DFT results

PET-OMat-S (machine-learned potential) run on tetragonal Mn2CuAuIn8 (space group P422), uniaxial [110] strain of +1% finished: V/N = 21 A^3/atom
PBE run on rhombohedral AuVO2 (space group R-3m) finished: V/N = 16 A^3/atom
MACE-MPA-0 (machine-learned potential) run on tetragonal NdFeSi (space group P4/nmm), -1.5% equibiaxial strain in (001) finished: V/N = 19 A^3/atom
PBE run on orthorhombic aluminum tantalate (AlTaO4) (space group Cmc21) finished: V/N = 12 A^3/atom [measured: AlTaO4 (C2/m): volume = 11.73 Å³/atom (diffraction)]
SevenNet-0+D3(BJ) (machine-learned potential) run on orthorhombic MgSnO2 (space group Imma) finished: V/N = 16 A^3/atom
GFN1-xTB (tight binding) run on wurtzite GaAs (space group P63mc), +1.2% uniaxial strain along [11-20] finished: V/N = 24 A^3/atom [measured: unstrained GaAs (F-43m): volume = 22.59 Å³/atom (diffraction)]
MACE-MPA-0+D3(BJ) (machine-learned potential) run on Li2TaPO6 (space group P4/m), at 4 GPa finished: V/N = 9 A^3/atom
PET-OMat-S (machine-learned potential) run on monoclinic Cs4PdNiAs4 (space group C2/m) finished: V/N = 35 A^3/atom
MACE-MPA-0 (machine-learned potential) run on monoclinic Pt4PdNi3Si8 (space group Pm) finished: V/N = 14 A^3/atom
vdW-DF2 run on 1T-titanium ditelluride (space group P-3m1), -2.4% equibiaxial strain in (0001) finished: V/N = 31 A^3/atom [measured: unstrained TiTe2 (P-3m1): volume = 26.76 Å³/atom (diffraction)]
WC run on LiCaSb (space group P4/nmm), +2% biaxial strain in the (001) plane finished: V/N = 25 A^3/atom
PET-OMAD-S (machine-learned potential) run on tetragonal La2AgPbSb4 (space group P-4m2) finished: V/N = 27 A^3/atom